{"formula": "carborundum", "sg": "P63/mmc", "xc": "GFN1-xTB (tight binding)", "V/N [A^3/atom]": 17, "measured": "SiC (R3m): volume = 10.33 Å³/atom (diffraction)"}
{"formula": "rubidium silicofluoride", "sg": "Fm-3m", "case": "uniaxially strained by +1% along [111]", "xc": "vdW-DF", "V/N [A^3/atom]": 17}
{"formula": "ordered Cs0.5Na0.5F", "sg": "R-3m", "case": "under biaxial strain of +1.5% in the (0001) plane", "xc": "GGA-PBE", "V/N [A^3/atom]": 20}
{"formula": "ordered Cd0.2Zn0.8Se", "sg": "R3m", "case": "under biaxial strain of -0.5% in the (0001) plane", "xc": "GGA-PBEsol", "V/N [A^3/atom]": 23}
{"formula": "Li3Nb2O9Ta", "sg": "Cmmm", "xc": "GGA-PBEsol", "V/N [A^3/atom]": 12}
{"formula": "CNNbTa", "sg": "R3m", "xc": "GGA-PBEsol", "V/N [A^3/atom]": 11}
{"formula": "ordered Hf0.5Zr0.5SiO4", "sg": "I-4m2", "case": "under biaxial strain of +0.5% in the (110) plane", "xc": "GGA-PBE", "V/N [A^3/atom]": 11}
{"formula": "N2RuW", "sg": "P63/mmc", "xc": "PET-OMat-S (machine-learned potential)", "V/N [A^3/atom]": 10}
{"formula": "CMo2N2Ta", "sg": "Amm2", "xc": "MACE-MPA-0 (machine-learned potential)", "V/N [A^3/atom]": 10}
{"formula": "epsilon-tantalum(III) nitride", "sg": "P-62m", "case": "under biaxial strain of -0.75% in the (10-10) plane", "xc": "PET-OMat-S (machine-learned potential)", "V/N [A^3/atom]": 11, "measured": "unstrained TaN (P-62m): volume = 11.34 Å³/atom (diffraction)"}
{"formula": "ordered Ba0.5Sr0.5HfO3", "sg": "P4/mmm", "xc": "PET-OMat-S (machine-learned potential)", "V/N [A^3/atom]": 14}
{"formula": "O3TiY", "sg": "Pm-3m", "xc": "MACE-MPA-0 (machine-learned potential)", "V/N [A^3/atom]": 12, "measured": "O3TiY (Pnma): volume = 11.47 Å³/atom (127 K, diffraction)"}
{"formula": "LiNaO", "sg": "P4/nmm", "xc": "MACE-MPA-0 (machine-learned potential)", "V/N [A^3/atom]": 10}
{"formula": "Sc3InN4", "sg": "C2/m", "xc": "GGA-PBE", "V/N [A^3/atom]": 12}
{"formula": "Ge2N2O", "sg": "Cmc21", "case": "under biaxial strain of +1% in the (001) plane", "xc": "GGA-PBEsol", "V/N [A^3/atom]": 14, "measured": "unstrained Ge2N2O (Cmc21): volume = 13.68 Å³/atom (diffraction)"}
{"formula": "lithium cesium tungstate", "sg": "F-43m", "xc": "GGA-PBE", "V/N [A^3/atom]": 22}
{"formula": "A15 SnV3", "xc": "PET-OMAD-S (machine-learned potential)", "V/N [A^3/atom]": 15, "measured": "volume = 15.44 Å³/atom (diffraction)"}
{"formula": "FeMn2Pd9", "sg": "P4/mmm", "xc": "SevenNet-0 (machine-learned potential)", "V/N [A^3/atom]": 15}
{"formula": "Sn2GeSi", "sg": "P3m1", "xc": "LDA", "V/N [A^3/atom]": 27}
{"formula": "ordered Mo0.5W0.5AlN2", "sg": "P3m1", "xc": "PET-MAD-S 1.6 (machine-learned potential)", "V/N [A^3/atom]": 11}
{"formula": "CoFeMn", "sg": "I4mm", "xc": "MEAM (force field)", "V/N [A^3/atom]": 12}
{"formula": "Na3As-type trisodium phosphide", "xc": "GGA-PBE", "V/N [A^3/atom]": 24, "measured": "volume = 23.32 Å³/atom (165 K, diffraction)"}
{"formula": "manganous sulfide", "sg": "I-4m2", "xc": "PET-OMat-S (machine-learned potential)", "remark": "doubtful", "V/N [A^3/atom]": 23, "measured": "MnS (F-43m): volume = 21.95 Å³/atom (diffraction)"}
{"formula": "Pt6Si2Ti", "sg": "P-6", "case": "external pressure of 9 GPa", "xc": "GGA-PBEsol", "V/N [A^3/atom]": 14}